[PBEsol on HSE06 bands+SOC] B3NP2 in #44: electron mobility at 300 K (mean over directions) = 583.1 cm²/(V s), hole mobility at 300 K (mean over directions) = 921.5 cm²/(V s)
[TPSS] Si6GeCSn4 in C2, +1.2% biaxial strain in the (001) plane: density of states within about 0.4 eV of the Fermi level = 0.141 states/eV per atom
[PET-OMAD-S (machine-learned potential)] SrMo2Si2C in #123 (remark: without LO-TO splitting): highest zone-center phonon = 590 cm⁻¹
[DFT-r2SCAN] MgIn2HfO6 in #146: calculated smallest direct gap = 3.272 eV
[DFT-HSE06] In3AlNP3 in #8: calculated smallest direct gap = 0.188 eV
[SevenNet-l3i5 (machine-learned potential)] AgAuCuZn in #47: lowest optical phonon at the zone centre (negative if imaginary) = 61.71 cm⁻¹
[BEEF-vdW] LiNbIrGa in #216: electron effective mass = 0.30 electron masses
[DFT-PBEsol] C49 zirconium disilicide: phonon-limited resistivity at 300 K = 15.7 μΩ cm; vs measured: resistivity 35 μΩ cm (295 K)
[DD-RSH-CAM] InGe2NbO8 in I-4m2: calculated smallest direct gap = 5.929 eV
[DFT-HSE06] NbZrW in #74, lattice parameters set to NbVW values: calculated band gap = 0.00 eV
[DFT-PBEsol] SrCu2O2 in #141: bulk modulus = 84 GPa
[PET-OMat-S (machine-learned potential)] D019 WCo3 in #194, -3% uniaxial deformation along [0001], cell otherwise fixed (remark: without LO-TO splitting): highest zone-center phonon = 343 cm⁻¹
[DFT-HSE06] Sc2RuNi in #123 (remark: doubtful): mean Fermi velocity = 5.204 10⁵ m/s
[MACE-MPA-0 (machine-learned potential)] Ni4SiGe in #74: volume = 12.0 Å³ per atom
[MS2] TaRhPb in #216: calculated smallest direct gap = 1.590 eV
[DFT-r2SCAN] Zr2AlSi2 in #71: density of states within about 0.2 eV of the Fermi level = 0.420 states/eV per atom, Drude plasma energy (mean over directions) = 4.267 eV, resistivity times mean free path, ρλ (mean over directions) = 16.06 10⁻¹⁶ Ω m²
[PBEsol on HSE06 bands+SOC] rock-salt magnesium selenide in #225: electron mobility at 300 K (mean over directions) = 139.4 cm²/(V s), hole mobility at 300 K (mean over directions) = 22.52 cm²/(V s)
[DFT-r2SCAN] Al2HfO5 in #63: highest zone-centre vibration of the computed cell = 865.2 cm⁻¹
[rVV10] Sn3STe3Se2 in #1: formation energy = -0.21 eV per atom
[DFT-r2SCAN] trimolybdenum phosphide in #223, lattice parameters set to V3P values: electron-phonon coupling constant λ = 0.568, electrons' mean free path at 300 K = 7.139 nm
[DFT-PBEsol] NdSF in #67: formation energy = -3.01 eV per atom
[HSE12] SnGe9 in #44: volume = 23.9 Å³ per atom
[DFT-HSE06] Cd7Sn in #225 (remark: without LO-TO splitting): highest zone-center phonon = 125 cm⁻¹
[DFT-HSE06] Cd4SSe3 in P3m1: calculated smallest direct gap = 1.630 eV
[rVV10] Sn4Te4SSe3 in #8: mean distance from S to its 3 nearest neighbours = 2.721 Å, mean distance from Te to its 3 nearest neighbours = 3.081 Å
[DFT-PBEsol] tin monoarsenide in #194 (remark: without LO-TO splitting): highest zone-center phonon = 184 cm⁻¹
[HSE12] FeRuRhGe in #216: lowest optical phonon at the zone centre (negative if imaginary) = 202.2 cm⁻¹
[DFT-r2SCAN] InAl2PAs2 in #44: volume = 23.7 Å³ per atom
[DFT (LDA)] K2AcLaSe4 in #10, lattice parameters set to K2AcLaS4 values: calculated smallest direct gap = 2.019 eV
[DFT-r2SCAN] YTeF in P63mc: electron effective mass = 1.17 electron masses
[DD-RSH-CAM] In2SeI4 in #139: calculated smallest direct gap = 2.186 eV
[DFT-PBEsol] Fe2Ni2Ga in #166, lattice parameters set to Fe2Ni2Al values: density of states within about 0.2 eV of the Fermi level = 0.996 states/eV per atom, spin polarisation near the Fermi level = -53.89 %, largest spin moment on one atom = 2.446 μB